When HfSnS4 (P-3m1) is calculated with PBE+D3(BJ), the elastic constant C33 is 36.25 GPa and the elastic constant C44 is 10.61 GPa.
When TiSiO4 (P-421m) (on the lattice of GeSiO4) is calculated with rigid-ion Morse (force field), the bulk modulus is 333 GPa.
When MnFeAl$_4$O$_8$ (manganese iron aluminum oxide) (I$\bar{4}$m2) is calculated with PBE+U, the largest spin moment on one atom is 4.570 μB.
We ran MACE-MPA-0+D3(BJ) (machine-learned potential) on ordered SnS$_{1.5}$Se$_{0.5}$ (P3m1) and found that its formation energy is -0.51 eV/atom.
When Sr2FeWO6 (Fm-3m) is calculated with GGA-PBEsol, the volume is 12.3 Å³/atom. Experimentally, Sr2FeWO6 (P21/c) has a volume of 12.57 Å³/atom (diffraction).
When Zn3PbSn2P6 (P-4m2) is calculated with HSE03, the calculated smallest direct gap is 0.689 eV.
When ordered Mg$_{0.5}$Zn$_{0.5}$S (R3m) is calculated with GGA-PBEsol, the lowest optical phonon at the zone centre (negative if imaginary) is 69.37 cm⁻¹, the mean electronic relative permittivity is 5.056, the long-wavelength refractive index (mean over directions) is 2.249 and the birefringence (extraordinary less ordinary index) is -0.039.
We ran GGA-PBE on YTiO$_3$ (yttrium titanium oxide) (R$\bar{3}$c) (using the YAlO$_3$ cell parameters) and found that its net magnetic moment is 0.16 μB/atom. As measured, YTiO3 (Pnma) has a net moment of 0.168 μB/atom (in a field of 7 T along the easy axis, at 5 K, by SQUID magnetometry, on a single crystal).
We ran r²SCAN on cubic GeTe (Fm-3m) and found that its volume is 26.6 Å³/atom. In the lab, it shows a volume of 26.81 Å³/atom (diffraction).
We ran HSE06@PBE on thortveitite-type In2Ge2O7 (C2/m) (at 10 GPa) and found that its calculated band gap is 4.13 eV. In experiments on In2Ge2O7 (C2/m) at ambient pressure, the band gap is 4.43 eV.
When MnFe$_3$Ni$_3$Co intermetallic (Pmm2) is calculated with GGA-PBEsol, the net magnetic moment is 1.71 μB/atom.
We ran HSE03 on ordered Ba$_{0.5}$Sr$_{0.5}$TiO$_3$ (P4/mmm) and found that its calculated band gap is 2.96 eV. As measured, Ba0.5Sr0.5TiO3 (alloy, Pm-3m) has an optical gap of 3.96 eV (film).
When B2 RuAl (Pm$\bar{3}$m) (under uniaxial strain of -1.5% in the [001] direction) is calculated with LDA, the density of states within about 0.2 eV of the Fermi level is 0.762 states/eV per atom, the mean Fermi velocity is 5.738 10⁵ m/s, the energy relative to the unstrained cell is 2.332 meV/atom and the uniaxial stress, positive in tension is -3.799 GPa.
We ran GGA-PBEsol on BaTaO$_3$ (barium tantalum oxide) (Pm$\bar{3}$m) ((111)-plane biaxial strain: +1%) and found that its volume is 13.7 Å³/atom.
We ran GGA-PBE on MgGeC2N4 (C2/m) and found that its volume is 12.4 Å³/atom.
When a sheet of NbMoSe4 is calculated with GGA-PBEsol, the work function is 5.52 eV.